{"compound": "Al4PAs2Sb", "space_group": "No. 6", "method": "DFT-PBE", "bulk modulus B [GPa]": 64}
{"compound": "Co (cobalt)", "space_group": "No. 225", "method": "LDA (VWN)", "D(E) averaged from about 0.2 eV below to about 0.2 eV above EF [states/eV per atom]": 1.163, "Fermi-surface average of vF [10⁵ m/s]": 3.682, "spin polarization near the Fermi level [%]": -71.29, "highest spin magnetic moment among all atomic sites [μB]": 1.638, "lab value": "Co (cubic close-packed (fcc), nanocrystalline, Fm-3m): ordered moment 1.8 μB (film, 21.6 nm, for Co, 300 K, SQUID magnetometry)"}
{"compound": "Li2TiF6", "space_group": "P42/mnm", "system": "on the lattice of Li2MnF6", "method": "DFT-PBE", "bulk modulus B [GPa]": 59}
{"compound": "In2TaNb3Ge4Sb2", "space_group": "No. 107", "method": "SevenNet-l3i5 (machine-learned potential)", "lowest Γ-point phonon frequency excluding acoustic modes (imaginary reported as negative) [cm-1]": 20.38}
{"compound": "Ga2TeSe", "space_group": "R3m", "system": "-3.6% biaxial strain in the (0001) plane, other dimensions held", "method": "DFT (LDA)", "energy relative to the unstrained structure [meV per atom]": 26.47, "mean in-plane stress σ∥ (positive = tensile) [GPa]": -4.839}
{"compound": "hexagonal pentatantalum trisilicide", "method": "DFT-PBE", "remark": "doubtful: the average over energy may be far from the value at the Fermi level itself, and can even change the other way", "D(E) averaged from about 0.4 eV below to about 0.4 eV above EF [states/eV per atom]": 0.617}
{"compound": "ordered In0.5Al0.5As", "space_group": "No. 156", "system": "ε_[0001] = +3.6%, uniaxial", "method": "optB88-vdW", "calculated Eg^dir [eV]": 0.183}
{"compound": "CsPbI2Br perovskite", "space_group": "P4/mmm", "method": "SCAN", "electron effective mass m* [mₑ]": 0.17}